selenium (Se) in Pm3̄m, no. 221 by SevenNet-l3i5 (machine-learned potential) => mean atomic volume 23 Å³/atom [observed: Se (P21/c): volume 30.28 Å³/atom (diffraction)]
erbium arsenide (ErAs) in Fm3̄m, no. 225 by DFT (PBEsol) (remark: not the ground state) => mean atomic volume 23 Å³/atom [observed: volume 23.54 Å³/atom (diffraction)]
C54-titanium disilicide by DFT (PBE) => mean atomic volume 14 Å³/atom [observed: volume 14.14 Å³/atom (diffraction)]
YTaO4 in P21 by MACE-MPA-0 (machine-learned potential) => mean atomic volume 12 Å³/atom [observed: YTaO4 (P2/c): volume 12.25 Å³/atom (diffraction)]
Ga4TeS3Se2 in P1 by DFT (PBE) => mean atomic volume 26 Å³/atom
Pb2SnSeTe2 in P-3m1 by r2SCAN+rVV10 => mean atomic volume 32 Å³/atom
PtCoO2 in R-3m by DFT (PBEsol) => mean atomic volume 10 Å³/atom
zinc-blende CdTe in F-43m by PBE+D3 => mean atomic volume 35 Å³/atom [observed: volume 34.01 Å³/atom (diffraction)]
BaAg₂As₂ in I4/mmm, no. 139 by PET-MAD-S 1.6 (machine-learned potential) => mean atomic volume 23 Å³/atom [observed: volume 23.02 Å³/atom (295 K, diffraction)]
Zr₃Si₃N₈ in Pm, no. 6 by MACE-MPA-0 (machine-learned potential) => mean atomic volume 14 Å³/atom
WGeSi in I4mm, no. 107 by PET-MAD-S 1.6 (machine-learned potential) => mean atomic volume 14 Å³/atom
Na₄MoWO₈ in F4̄3m, no. 216 by DFT (PBEsol) => mean atomic volume 13 Å³/atom
BaSrZrSnO₆ in Pmmm, no. 47 by rigid-ion Morse (force field) => mean atomic volume 14 Å³/atom
AlGaSb₂ in P4̄m2, no. 115 by PET-OMat-S (machine-learned potential) => mean atomic volume 30 Å³/atom
GaBNP in P-6m2 by SevenNet-0+D3(BJ) (machine-learned potential) (remark: doubtful: it relaxed to a cell whose proportions differ from the given one's by over 8%) => mean atomic volume 14 Å³/atom
Sn₂Si₄C₃Ge₃ in Cm, no. 8 by PET-OMat-S (machine-learned potential) => mean atomic volume 17 Å³/atom
BaCdO2 in P4/mmm by DFT (PBE) => mean atomic volume 18 Å³/atom [observed: BaCdO2 (Pnma): volume 16.86 Å³/atom (diffraction)]
CdI2-type platinum diselenide by PBE+D3(BJ) => mean atomic volume 20 Å³/atom [observed: volume 20.18 Å³/atom (diffraction)]
aluminum nitride (AlN) in F4̄3m, no. 216 by PBE+D3(BJ) => mean atomic volume 10 Å³/atom [observed: AlN (P63mc): volume 10.43 Å³/atom (diffraction)]
Ba₂ZrSnO₆ in Fm3̄m, no. 225 by DFT (r2SCAN) => mean atomic volume 14 Å³/atom
Ag₂CuSb in Pmn2₁, no. 31 by PET-OMat-S (machine-learned potential) => mean atomic volume 18 Å³/atom
LaSc in P4/mmm by MACE-MPA-0 (machine-learned potential) => mean atomic volume 31 Å³/atom
Hf₂SnSiO₈ in I4̄m2, no. 119 by DFT (PBE) => mean atomic volume 12 Å³/atom
Cd2Hg2S3Se in Pmm2 by DFT (r2SCAN) => mean atomic volume 27 Å³/atom
fluorite ceria by MACE-MPA-0 (machine-learned potential) => mean atomic volume 14 Å³/atom [observed: volume 13.18 Å³/atom (298 K, diffraction)]
Cd₄Te₃S in P4̄3m, no. 215 by LAK => mean atomic volume 35 Å³/atom
HfZr₂N₃ in P2₁/m, no. 11 by DFT (PBE) => mean atomic volume 12 Å³/atom
KLaAl₈ in C2/m, no. 12 by PET-OMat-S (machine-learned potential) => mean atomic volume 22 Å³/atom
Sn2Si2SO7 in Cm by DFT (PBE) => mean atomic volume 13 Å³/atom
Ca₂AuN in Cmcm, no. 63 by PET-OMat-S (machine-learned potential) => mean atomic volume 20 Å³/atom [observed: volume 19.89 Å³/atom (diffraction)]
rocksalt rubidium hydride in Fm3̄m, no. 225 by DFT (PBEsol) => mean atomic volume 26 Å³/atom [observed: volume 27.35 Å³/atom (298 K, diffraction)]
BaSr3 in Fm-3m by revPBE => mean atomic volume 55 Å³/atom